Simulation summary

Calculations on V5Rh6Ni (space group #71) (ε_[100] = -2%, uniaxial) with PET-MAD-S 1.6 (machine-learned potential) yield a volume of 13.2 Å³/atom. Calculations on K2NiF4-type Sr2TiO4 with GW (G0W0 from PBE) yield a calculated band gap of 3.86 eV. In experiments on it, the band gap is 3.5 eV (powder, UV-Vis against BaSO4). With PBEsol, we obtain for Cd2ZnS2Te (space group #156) a volume of 25.8 Å³/atom. Calculations on W2SSe3 (space group #156) with r2SCAN+D3(BJ) yield an energy relative to the Imm2 order of 3.696 meV/atom. With r²SCAN, we obtain for Hf2TiSe3Te3 (space group #156) a density of states within about 0.2 eV of the Fermi level of 0.222 states/eV per atom. With HSE06+D3(BJ), we obtain for C28H22O2S4 (space group #14) (external pressure of 2 GPa) a calculated band gap of 1.67 eV. Calculations on Sc5IrIn4 (space group P4/mmm) (-1% biaxial strain in the (001) plane) with r²SCAN yield a volume of 21.2 Å³/atom. With r2SCAN+D3(BJ)-ATM, we obtain for C4H4S2 (space group #4) a calculated smallest direct gap of 2.038 eV. Calculations on L12 TiPt3 (space group Pm-3m) (-2% uniaxial strain along [110]) with PET-OMAD-S (machine-learned potential) yield a volume of 14.7 Å³/atom. When unstrained TiPt3 (Pm-3m) is measured, the volume is 14.80 Å³/atom (diffraction). Calculations on B20-type MnGe (up-up-down-down magnetic structure) with PBEsol yield a net moment of 0.00 μB/atom. Measurements on MnGe (B20, P213) find a saturation moment per atom of 0.95 μB (in a saturating field, 5 K, approximate; field-induced technical saturation above about 13 T, helimagnet, magnetization curves). With PBEsol, we obtain for Sc5Cu4Al (space group P4/mmm) (+4.5% uniaxial strain along [100]) a density of states within about 0.2 eV of the Fermi level of 0.717 states/eV per atom, an energy relative to the unstrained cell of 7.756 meV/atom and a uniaxial stress, positive in tension of 3.116 GPa. Calculations on Nb2CoCu (space group #139) with PET-OMat-S (machine-learned potential) yield a lowest optical phonon at the zone centre (negative if imaginary) of 111.8 cm⁻¹. Calculations on ZrPt6Al (space group #123) with HSE06 yield a calculated band gap of 0.00 eV. With SevenNet-0 (machine-learned potential), we obtain for AgSnBi (space group #131) an energy relative to the F-43m order of -2.794 meV/atom. Calculations on NiTeBr (space group #160) (at the lattice parameters of RhTeBr) with HSE06 yield a calculated band gap of 0.00 eV. Calculations on Sb2S3 (space group #167) (external pressure of 1 GPa) with GLLB-SC yield a mean electron mass of 0.33 m_e. With PET-OMAD-S (machine-learned potential), we obtain for V2MoGe2 (space group #127) a lowest optical phonon at the zone centre (negative if imaginary) of 83.67 cm⁻¹. With PET-OMat-S (machine-learned potential), we obtain for NiAuPd3Ag (space group #187) a bulk modulus of 141 GPa. With LDA, we obtain for Ti4Mn3Pd (space group #123) a net moment of 0.05 μB/atom. Calculations on SnPb14Si (space group #160) with PBEsol yield an energy of formation of 0.33 eV/atom. With SevenNet-0 (machine-learned potential), we obtain for K2PdF3Cl (space group #38) a shear modulus (Hill average) of 9.64 GPa, a Young's modulus (Hill average) of 24.69 GPa, a Poisson's ratio (Hill average) of 0.281, a longitudinal speed of sound in a polycrystal of 3.180 km/s, a transverse speed of sound in a polycrystal of 1.756 km/s and an elastic Debye temperature of 211.1 K. With HSE06, we obtain for NaBiW2S8 (space group #12) a mean distance from the S site to its first shell of neighbours of 2.391 Å. With PBEsol, we obtain for MgHgZn2Se2S2 (space group Cm) a bulk modulus of 60 GPa. Calculations on Nb5Sb (space group #65) with BEEF-vdW yield a density of states within about 0.2 eV of the Fermi level of 0.860 states/eV per atom. Calculations on TiSnZrS6 (space group #163) with r2SCAN+rVV10 yield a calculated band gap of 0.58 eV. Calculations on HfMo2O8 (space group P-3m1) with MVS yield a mean electron mass of 0.91 m_e. With r²SCAN, we obtain for Li2Y2SiS6 (space group Cc) (remark: doubtful) a hole mass (harmonic mean over directions) of 1.334 m_e. Calculations on Zn3In2Se6 (space group R3) (+0.75% uniaxial strain along [11-20]) with PBEsol yield a volume of 25.1 Å³/atom. With r²SCAN, we obtain for TaNb3Mo3Al (space group R3) a lattice constant a of 7.243 Å, a lattice constant c of 8.872 Å, a density of 9.571 g/cm³, a mean distance to the nearest neighbour of 2.629 Å, a shortest distance from Mo to its first shell of neighbours of 2.557 Å and a longest distance from Mo to its first shell of neighbours of 3.159 Å. Calculations on a nanosheet of LaI3 with HSE06 yield a calculated smallest direct gap of 3.002 eV and a hole mass (harmonic mean over directions) of 0.462 m_e. With PBEsol, we obtain for Ba2SbGeAs (space group P21/m) (on the lattice of Ba2SbSnAs) a calculated band gap of 0.00 eV. Calculations on NaNCO (space group #160) with mBJ yield a mean electron mass of 0.71 m_e.